Benchmark for C15 Au2Bi

Debye temperature: calculated: r2SCAN 143.3 K; PBEsol 163.8 K; PET-MAD-S 1.6 (machine-learned potential) 131.9 K; PET-OMAD-S (machine-learned potential) 153.7 K | experiment: 153 K (cubic Laves phase, single crystal, calorimetric, low-temperature heat capacity)
Volume: calculated: PET-OMat-S (machine-learned potential) 21.97 Å³/atom; PBE 21.98 Å³/atom; PBEsol 20.88 Å³/atom; PET-OMAD-S (machine-learned potential) 20.82 Å³/atom; r2SCAN+D4 21.29 Å³/atom; LDA 20.6 Å³/atom; TPSS 21.41 Å³/atom; revPBE 22.6 Å³/atom; r2SCAN 21.54 Å³/atom; revTPSS 20.96 Å³/atom; r2SCAN+rVV10 21.17 Å³/atom; MACE-MPA-0 (machine-learned potential) 22.28 Å³/atom; r2SCAN+D3(BJ) 21.17 Å³/atom; rVV10 22.51 Å³/atom | experiment: 20.87 Å³/atom (diffraction)
Band gap: calculated: TPSS 0.00 eV; revTPSS 0.00 eV; WC 0.00 eV; HSE06 with spin-orbit coupling 0.00 eV; LDA 0.00 eV; r2SCAN+D3(BJ) 0.00 eV; PBEsol 0.00 eV; HSE06 0.00 eV; r2SCAN+D4 0.00 eV; LDA (VWN) 0.00 eV; PBE+D3(BJ) 0.00 eV; r2SCAN 0.00 eV; PBE 0.00 eV; rVV10 0.00 eV | experiment: 0 eV (a metal, no gap)
Density: calculated: PBE 15.17 g/cm³; r2SCAN+rVV10 15.77 g/cm³; r2SCAN 15.49 g/cm³; r2SCAN+D4 15.68 g/cm³; PBEsol 15.98 g/cm³ | experiment: 15.5 g/cm³ (maldonite, natural mineral); 15.7 g/cm³ (Cu2Mg type, X-ray density); 15.46 g/cm³ (maldonite, synthetic); 15.891 g/cm³ (maldonite, Cu2Mg type, 298 K, X-ray density)
Superconducting temperature: calculated: isotropic Eliashberg theory in PBEsol 0.4 K; anisotropic Eliashberg theory in PBEsol 0.4 K; PBEsol+SOC, by McMillan's formula 0.75 K; PBEsol+SOC 0.67 K; r2SCAN 2.8 K; r2SCAN, by Allen and Dynes formula 3.1 K; r2SCAN, by McMillan's formula 2.9 K; PBEsol+SOC, by Allen and Dynes formula 0.77 K | experiment: 1.8 K; 1.7 K (roughly, by resistivity and heat capacity, on a single crystal); 1.84 K (C15)
Lattice constant a: calculated: r2SCAN 8.03 Å; PBEsol 7.942 Å; PBE 8.082 Å | experiment: 7.942 Å (C15 (MgCu2 type)); 7.96 Å (C15 (Cu2Mg type), diffraction); 7.958 Å